Computed values

Oxygen on the sulfur site (O_S) in a sheet of Mo₂SSe₂Te (substituted fraction x = 1/6) was studied in HISS, where its calculated largest energy gap near the Fermi level equals 1.829 eV and its calculated E_LUMO − E_HOMO equals 1.829 eV.

Within PBEsol+U, iodine on the tellurium site (I_Te) (site 2 of 2) in Zn₇S₅Te₂ (Cm, monoclinic) (25% I substitution) is found to have a calculated largest energy gap near the Fermi level of 1.159 eV and a calculated E_LUMO − E_HOMO of 0.000 eV.

Na₅H₄F (R3̄m, rhombohedral) was studied in HSE06, where its calculated largest energy gap near the Fermi level equals 4.786 eV and its calculated E_LUMO − E_HOMO equals 4.786 eV.

Bi substituting for Ti (site 2 of 2) in La4Ti3O12 (R-3) (1 in 6) was studied in LDA, where its calculated largest energy gap near the Fermi level equals 1.409 eV and its calculated E_LUMO − E_HOMO equals 0.125 eV. In experiments on undoped La4Ti3O12 (R-3), the band gap is 3.9 eV (powder, diffuse reflectance).

β-selenious anhydride (Pmc2₁, orthorhombic) was studied in HISS, where its calculated largest energy gap near the Fermi level equals 5.959 eV and its calculated E_LUMO − E_HOMO equals 5.959 eV.

Be2Y2SiO7 (P-421m) was studied in rVV10, where its calculated largest energy gap near the Fermi level equals 5.128 eV and its calculated E_LUMO − E_HOMO equals 5.128 eV.

Within HSE06+D3(BJ), stibnite diantimony trisulfide (Pnma, orthorhombic) is found to have a calculated largest energy gap near the Fermi level of 1.816 eV and a calculated E_LUMO − E_HOMO of 1.816 eV. When Sb2S3 (Pnma) is measured, the band gap is 1.7 eV (orthorhombic, 300 K).

Within HISS, BiInO₃ (bismuth indate) (Pnma, orthorhombic) is found to have a calculated largest energy gap near the Fermi level of 4.371 eV and a calculated E_LUMO − E_HOMO of 4.371 eV.

Within DD-RSH-CAM, WO₃ (tungstia) (P4/nmm, tetragonal) is found to have a calculated largest energy gap near the Fermi level of 2.081 eV and a calculated E_LUMO − E_HOMO of 2.081 eV. In the lab, WO3 (monoclinic, P21/c) shows a band gap of 2.8 eV.

Within HSE06, a neutral vacancy on the gallium sublattice (V_Ga) (site 5 of 5) in AlGa₅InSb₇ (Cm, monoclinic) (supercell size: 28 atoms) is found to have a calculated largest energy gap near the Fermi level of 0.273 eV and a calculated E_LUMO − E_HOMO of 0.000 eV.

Arsenic on the tellurium site (As_Te) in Ga₂CdSe₂Te₂ (C2, monoclinic) (substituted fraction x = 1/10) was studied in revM11, where its calculated largest energy gap near the Fermi level equals 5.839 eV, its calculated E_LUMO − E_HOMO equals 5.839 eV, its net magnetic moment of the simulation cell (spin only) equals 1 μB and its largest atomic spin magnetic moment equals 0.407 μB.

Ca₅Se₄Te (I4/m, tetragonal) was studied in HSE06, where its calculated largest energy gap near the Fermi level equals 2.814 eV and its calculated E_LUMO − E_HOMO equals 2.814 eV.

Within DD-RSH-CAM, 2H-CuScO₂ is found to have a calculated largest energy gap near the Fermi level of 4.647 eV and a calculated E_LUMO − E_HOMO of 4.647 eV. In the lab, CuScO2 (phase not stated) shows a band gap of 3.5 eV.

Arsenic on the phosphorus site (As_P) (4-fold site) in Zn₂Sr₂P₃ (P1̄, triclinic) (substituted fraction x = 1/12) was studied in r2SCAN, where its calculated largest energy gap near the Fermi level equals 0.499 eV and its calculated E_LUMO − E_HOMO equals 0.499 eV.

Sulfur on the bromine site (S_Br) in a sheet of LaBrI₂ (substituted fraction x = 1/8) was studied in PBEsol, where its calculated largest energy gap near the Fermi level equals 2.061 eV and its calculated E_LUMO − E_HOMO equals 0.207 eV.

Within evGW0@r2SCAN, molybdenum on the indium site (Mo_In) in CuAu-ordered copper indium disulfide (substituted fraction x = 1/8) (remark: doubtful) is found to have a calculated largest energy gap near the Fermi level of 0.348 eV and a calculated E_LUMO − E_HOMO of 0.348 eV. In experiments on undoped CuInS2 (I-42d), the band gap is 1.56 eV.